Compound & Space group & System & Method & Result & lab value \\
\hline
Be$_9$Ni$_8$Tm$_2$ & R$\bar{3}$m & - & DFT-PBE & formation energy -0.3 eV per atom & - \\
BaI$_6$LaTl & P312 & - & DFT-HSE06 & computed least direct gap 4.05 eV & - \\
MoN & P6$_3$/mmc & - & DFT-r2SCAN & volume 10 Å³ per atom & MoN (P63mc): volume 10.01 Å³/atom (diffraction) \\
CuNb4N5 & P-6m2 & no spin & DFT-r2SCAN & bulk modulus 274 GPa & - \\
B$_2$Pu & P6/mmm & - & DFT-r2SCAN & formation energy -0.5 eV per atom & - \\
F$_6$RbTa & Fm$\bar{3}$m & - & DFT-r2SCAN & electronic permittivity by r2SCAN 1.66 & - \\
BrDy$_3$I$_2$S$_3$ & C2/m & - & DFT-PBE & formation energy -1.9 eV per atom & - \\
Co$_2$Se$_3$Si & P2$_1$ & - & r2SCAN+rVV10 & volume 15 Å³ per atom & - \\
B$_2$BaC$_2$ & I4/mcm & - & DFT-r2SCAN & formation energy -0.3 eV per atom & - \\
CsAgF4 & C2/m & - & DFT-HSE06 & computed band gap 3.6 eV & - \\
Br$_6$Mg$_2$Tl & P$\bar{1}$ & - & r2SCAN+rVV10 & computed least direct gap 1.73 eV & - \\
VP2O7 & Fdd2 & - & DFT-r2SCAN & density 2.91 g/cm³; energy above competing phases 25 meV/atom; cohesive energy 5.54 eV/atom & - \\
SBr2 & Aea2 & - & r2SCAN+D4 & volume 33 Å³ per atom & - \\
BeMn$_2$SiTi$_2$ & C2/m & - & DFT-r2SCAN & volume 13 Å³ per atom & - \\
TiGeO4 & Cmmm & - & DFT-r2SCAN & density 5.17 g/cm³; cohesive energy 5.88 eV/atom & - \\
Ni6BP2 & P-6 & - & DFT-r2SCAN & magnetic moment 0.0 μB per atom & - \\